DFT results

When Li2Mg2SbAs [P4mm] is calculated with PET-OMat-S (machine-learned potential) (remark: without LO-TO splitting), the highest phonon wavenumber at q = 0 (without LO–TO splitting) is 339 1/cm.

We ran DFT (LDA) on tetragonal PbCl₄ [I4̄2m, #121] (at 6 GPa) and found that its computed energy band gap is 1.16 eV.

When rhombohedral Pb₃MgSe₂Te₂ [R3m, #160] is calculated with RS-DDH, the computed smallest direct gap is 1.016 eV.

When Cu2AgZn [P4/mmm] is calculated with BLYP, the D(E) averaged from about 0.2 eV below to about 0.2 eV above EF is 0.289 states/eV per atom and the average vF is 11.07 10⁵ m/s.

When hexagonal Y₄C₂SbP [P6̄m2, #187] is calculated with PET-OMat-S (machine-learned potential), the bulk elastic modulus is 83 GPa.

We ran r2SCAN+D3(BJ)-ATM on orthorhombic WPt₂Cu [Pmmm, #47] and found that its D(E) averaged from about 0.2 eV below to about 0.2 eV above EF is 0.620 states/eV per atom and its average vF is 5.153 10⁵ m/s.

We ran DFT-PBEsol on tetragonal SrAl₂PtPb [I4mm, #107] and found that its lowest zone-center optical phonon frequency (negative if imaginary) is 59.09 1/cm.

When rhombohedral CaB₂GeO₆ [R3̄, #148] is calculated with DFT-PBEsol, the E_f is -2.50 eV/atom.

We ran DFT-PBEsol on NbMo4Pt2Ru [P-4m2] and found that its C33 is 484.3 GPa, its C44 is 57.09 GPa, its Voigt-Reuss-Hill Poisson ratio ν_VRH is 0.349, its polycrystalline longitudinal sound velocity is 5.379 km s⁻¹, its transverse sound velocity vt of the polycrystalline aggregate is 2.592 km s⁻¹ and its Debye temperature ΘD from the average sound velocity is 349.6 K.

When hexagonal YAlGe [P6̄m2, #187] is calculated with DFT (r2SCAN), the D(E) averaged from about 0.2 eV below to about 0.2 eV above EF is 0.174 states/eV per atom, the average vF is 4.158 10⁵ m/s, the ħω_p (directional average) is 2.295 eV, the Drude plasma energy ħω_p along the c axis is 2.295 eV, the directionally averaged resistivity–mean free path product is 49.69 10⁻¹⁶ Ω m² and the basal-plane ρλ is 50.77 10⁻¹⁶ Ω m².

When tetragonal LaIr₂B₂N [I4/mmm, #139] (+0.8% uniaxial strain along [001]) is calculated with DFT (r2SCAN), the average Poisson strain is -0.268 %.

When cubic ScHf₃N₄ [Pm3̄m, #221] is calculated with DFT (r2SCAN), the D(E) averaged from about 0.2 eV below to about 0.2 eV above EF is 0.262 states/eV per atom.

We ran GW (G₀W₀@r2SCAN) on h-BN [P6₃/mmc, #194] (-1.5% uniaxial strain along [1-100]) and found that its computed energy band gap is 6.09 eV. Experiment gives unstrained BN (h-BN, P63/mmc) a band gap of 6.1 eV.

When tetragonal BaCa₃Se₄ [P4/mmm, #123] (at 4 GPa) is calculated with SG4, the computed smallest direct gap is 1.526 eV.

When monoclinic V₂Al₃ [C2/m, #12] (+1% uniaxial strain along [001]) is calculated with PET-OMAD-S (machine-learned potential), the E(ε) − E(0) is 0.756 meV/atom and the σ (uniaxial, tension positive) is 1.642 GPa.

When triclinic CuSeO₃ [P1̄, #2] is calculated with r2SCAN+D3(BJ) (remark: not the ground state), the mean atomic volume is 13.8 A^3/atom. Experiment gives CuSeO3 (P21/c) a volume of 13.36 Å³/atom (diffraction).

We ran PET-OMAD-S (machine-learned potential) on Ti3SnC [Pm-3m] and found that its polycrystalline longitudinal sound velocity is 6.172 km s⁻¹, its transverse sound velocity vt of the polycrystalline aggregate is 3.238 km s⁻¹ and its Debye temperature ΘD from the average sound velocity is 439.6 K.

When rhombohedral InGa₄Sb₅ [R3m, #160] (at 1.5 GPa) is calculated with DFT-PBEsol, the computed energy band gap is 0.00 eV.

We ran WC on rhombohedral Mg₃ZnGe₂O₈ [R3̄m, #166] and found that its electron band mass is 0.28 m₀.

When monoclinic CdHg₂ZnS₄ [Cm, #8] (-1.5% uniaxial strain along [100]) is calculated with Stillinger-Weber (force field), the mean atomic volume is 23.5 A^3/atom.

When monoclinic Cr₂MoRh₆Pt₃ [C2/m, #12] is calculated with PBEsol+DMFT, the largest long-lived d-shell local moment in the paramagnetic state is 2.922 μB and the largest instantaneous d-electron local moment is 3.357 μB.

When orthorhombic Mg₄SeTe₃ [Cmmm, #65] is calculated with DFT-PBEsol, the E_f is -0.91 eV/atom.

When Ba2SH2 [I4/mmm] is calculated with DFT-PBEsol, the C13 is 22.96 GPa, the C33 is 77.90 GPa, the C44 is 12.52 GPa, the Voigt-Reuss-Hill Poisson ratio ν_VRH is 0.307, the polycrystalline longitudinal sound velocity is 3.739 km s⁻¹ and the transverse sound velocity vt of the polycrystalline aggregate is 1.973 km s⁻¹.

When TlGaS2 [I4/mcm] is calculated with PET-OMAD-S (machine-learned potential), the lowest zone-center optical phonon frequency (negative if imaginary) is -52.01 1/cm.